Computed values

Formula, Space group, System, Theory, Remark, Result, experiment
SrCoAsO2, P4/mmm, -, PBEsol, doubtful, density of states within about 0.2 eV of the Fermi energy 1.048 states/eV per atom; spin polarization near E_F -49.32 %; maximum atom-resolved spin moment 1.536 μ_B, -
Cd1 Se2 Zn1, P4̄m2, -, HSE06, -, calculated VBM–CBM gap 1.70 eV, "Cd1 Se2 Zn1 (alloy, F-43m): band gap 2.1 eV (experimental value quoted from Adachi's 2009 compilation)"
Cu2GaAlO4, P-3m1, -, PBE, -, C33 486.1 GPa; C44 33.84 GPa, -
Ge2 N8 Si3 Sn1, Pm, +2% uniaxial strain parallel to [001], PET-OMat-S (machine-learned potential), -, energy difference ΔE with respect to the unstrained lattice 3.355 meV atom⁻¹; uniaxial stress (tension positive) 4.409 GPa, -
Hf1 O8 Ti3, Cmmm, -, r2SCAN0, -, calculated lowest direct bandgap 4.757 eV, -
B1 In1 P2, P3m1, +2% uniaxial strain parallel to [0001], LDA, -, calculated VBM–CBM gap 0.00 eV, -
Fe1 Mn1 Pd1 Pt1, Cmmm, at the lattice parameters of MnFePtNi, AM05, -, magnetization M 1.43 μB/atom, -
ScB5P6, Amm2, -, PBE+D3(BJ), -, density of states within about 0.4 eV of the Fermi energy 0.239 states/eV per atom, -
Hf1 N5 Ti2 Zr2, I4/mmm, -1.2% (110) biaxial strain, PBE, -, cell parameter a 3.148 Å; lattice constant c 22.13 Å; mass density 7.979 g/cm^3; mean NN distance 2.177 Å; shortest center-to-vertex distance in the Ti coordination polyhedron 2.175 Å; d_max from Ti to its first coordination shell 2.246 Å, -
Cd1 In4 O8 Zn1, F4̄3m, -, PBE, doubtful, hole conductivity effective mass (directional harmonic mean) 3.944 m_0, -
rhombohedral BiFeO3, R3c, at 10 GPa, PBEsol, without LO-TO splitting, highest phonon wavenumber at q = 0 (without LO–TO splitting) 607 cm^-1, "BiFeO3 (rhombohedral R3c) at ambient pressure: highest zone-centre phonon 525 cm⁻¹ (bulk sample, E mode, Raman spectroscopy)"
Hg2 S1 Se1, P4̄m2, -3.6% (100) biaxial strain, revPBE+D3(BJ), -, energy difference ΔE with respect to the unstrained lattice 14.46 meV atom⁻¹; ⟨σ_∥⟩ (tension positive) -2.185 GPa, -
silica, I4₁/amd, -, PBEsol, -, average volume per atom 8.8 Å^3/atom, "SiO2 (P3221): volume 12.56 Å³/atom (298 K, diffraction)"
lanthanum indate, Pm3̄m, -, SevenNet-0+D3(BJ) (machine-learned potential), -, energy relative to the R3̄c phase 272.7 meV atom⁻¹, -
Mo1 S3 Se1 W1, P3m1, -, LDA, doubtful: it includes the strain energy of another functional's geometry, E_f -0.97 eV/atom, -
Al8 Co4 Ni1 Pt2 Ti1, Imm2, +2% (001) biaxial strain, PBE, -, d_max from Ni to its first coordination shell 2.829 Å; strain perpendicular to the (001) plane -1.857 %, -
Ge1 O6 Sn1 Zn2, R3, -, PBE, without LO-TO splitting, highest phonon wavenumber at q = 0 (without LO–TO splitting) 662 cm^-1, -
Bi2 Ge1 Te4, -, "ultrathin sheet, in-plane uniaxial ε = +1.6%, ⊥ shortest lattice translation", PW91, -, E_vac − E_VBM 5.08 eV, -
fluorite CdF2, Fm-3m, -, PBE+SOC, -, calculated VBM–CBM gap 3.28 eV, "band gap 7.8 eV (an indirect gap, at an unstated temperature)"
NiW, R-3m, -, PBE, -, E_f 0.24 eV/atom, -
MgHgS2, R3m, -3% biaxial strain in the (0001) plane, HSE06@PBE, -, calculated lowest direct bandgap 1.714 eV, -
Bi1 Sb1 Se1 Te2, -, ultrathin sheet, HSE06@PBE, doubtful, E_vac − E_VBM 5.84 eV, -
B2 nickel monoaluminide, -, -, LDA, -, density of states within about 0.2 eV of the Fermi energy 0.420 states/eV per atom; Fermi velocity averaged over the Fermi surface 7.359 10⁵ m/s, -
cubic perovskite strontium stannate, -, -, PBEsol, -, average volume per atom 13.9 Å^3/atom, SrSnO3 (Pnma): volume 13.13 Å³/atom (diffraction)